Calculated properties

Compound	Space group	System	Theory	Remark	Result	measured
La₇Ta₈SbO₈N₁₆	#1	(21̄0) facet	r²SCAN	-	E_surf 1.46 J/m²	-
Ba₂PrSbO₆	#148	-	PBEsol with Hubbard-I f levels	probably, if the other bands' is wider than in PBEsol	calculated energy gap within Hubbard-I (either gapless or with a 4f level as a gap edge) 5.1 eV	-
BiIn₂₈Ga₃O₄₈	#2	-	r²SCAN	-	magnetic moment per atom 0.00 μ_B/atom	-
Mg2ZnSeS2	Cmc21	against: ZnSe	G0W0@r2SCAN	-	bandgap calculated with G0W0 4.62 eV	-
Ca₄Nb₄O₁₁N	#6	nonmagnetic calculation	r²SCAN	-	atomic volume 12.2 Å³ per atom	-
Ta₁₈CdGe₁₁	#5	-	r²SCAN	-	magnetic moment per atom 0.00 μ_B/atom	-
InAl₂Sb₃	#9	-	r²SCAN	-	atomic volume 31.2 Å³ per atom	-
barium iridate	#15	(110) facet	r²SCAN	on the second side of (110), next to O	r²SCAN co-adsorption energy of adjacent H₂ fragments -2.12 eV	-
AgV₃O₈	#12	-	r2SCAN+rVV10	-	calculated energy gap 0.34 eV	-
o-ytterbium manganite	-	-	r2SCAN+U	-	calculated energy gap 0.00 eV	YbMnO3 (P63cm): optical gap = 1.35 eV (powder, absorption edge)
wurtzite AlN	P63mc	Co on Al's site	r2SCAN, against HSE06's band edges	-	donor level below the CBM 4.39 eV; acceptor charge transition level referenced to the VBM 2.51 eV; depth of the defect's deepest level from the nearer band edge 2.51 eV	-
calcium diantimonide	#11	-	r2SCAN+rVV10	-	formation energy E_f of the most favorable swap defect between two different elements 1.67 eV	-
ZrTiAg	#107	-	r²SCAN	-	shear modulus 46 GPa; modulus of elasticity 123 GPa	-
Pd₅B	#14	-	revTPSS	-	magnetic moment per atom 0.00 μ_B/atom	-
CsCuHfSe3	Cmcm	-	an optimally tuned hybrid (PBE-based, with a spin-orbit correction)	-	calculated lowest direct band gap minus fundamental band gap from the optimally tuned hybrid 0.00 eV	-
LiWO₃	#161	-	r2SCAN+rVV10	-	crystal density 7.72 g/cm³; energy relative to competing phases 43 meV per atom; atomization energy per atom 6.02 eV per atom; total density of states (TDOS) at EF 0.27 per eV per atom	-
Ba3(AsO4)2	R-3m	-	r²SCAN	-	crystal density 5.57 g/cm³; energy relative to competing phases -171 meV per atom; atomization energy per atom 5.18 eV per atom	density = 5.6 g/cm³ (trigonal)
ZrTe₄	#124	-	r2SCAN+rVV10	-	atomic volume 31.5 Å³ per atom	-
lithium metagermanate	#36	-	r2SCAN, without spin-orbit coupling, over all directions	-	electron effective mass 0.54 m0	-
Rb2WO4	C2/m	-	r²SCAN	-	depth of the electron polaron state below the conduction band minimum 2.32 eV; electron self-trapping energy 0.80 eV	-
α-SrCr₂O₄	-	-	HSE	-	atomic volume 12.5 Å³ per atom	volume = 12.51 Å³/atom (diffraction)
Cd₃Zn₂TeSe₄	#44	-	r²SCAN	-	crystal density 5.55 g/cm³; energy relative to competing phases 32 meV per atom; atomization energy per atom 2.58 eV per atom	-
Pd₂Ga	#62	-	r²SCAN	-	atomic volume 14.6 Å³ per atom	volume = 14.54 Å³/atom (diffraction)
lithium strontium orthosilicate	#152	-	r²SCAN	-	crystal density 3.56 g/cm³; energy relative to competing phases -20 meV per atom; atomization energy per atom 5.52 eV per atom	-
Mn₂FeAl₃	#123	(103) facet	r²SCAN	on (103), C next to Al and Mn, H to Mn	r²SCAN co-adsorption energy of adjacent CH₄ fragments 0.08 eV	-
MnFe₄Si₃	#38	-	r²SCAN	-	atomic volume 11.7 Å³ per atom	-
RuRh	#187	-	r²SCAN	-	atomic volume 13.6 Å³ per atom	-
1T-TiSe2	P-3m1	-	r2SCAN+D4	-	magnetic moment per atom 0.00 μ_B/atom	-
ScZn₈In₇P₈S₈	#1	-	HSE	-	heat of formation -0.64 eV per atom	-
Ba₂IrO₅	#62	-	r2SCAN+rVV10	-	elongation of the equilibrium crystal habit 1.51; equilibrium crystal shape (ECS) flatness 1.18; area fraction of the dominant facet family in the Wulff shape 37 %; average surface energy γ_avg of the Wulff particle 0.864 J/m²; E_form (5 nm NP) -2.023 eV per atom; equilibrium crystal shape (ECS) sphericity Ψ 0.90	-
Hf₃Ti₂Ge₃	#193	-	r²SCAN	-	crystal density 10.02 g/cm³; energy relative to competing phases -24 meV per atom; atomization energy per atom 5.82 eV per atom; total density of states (TDOS) at EF 0.43 per eV per atom	-
Y₂Cd₃In₃	#47	-	r²SCAN	-	bulk modulus K 63 GPa	-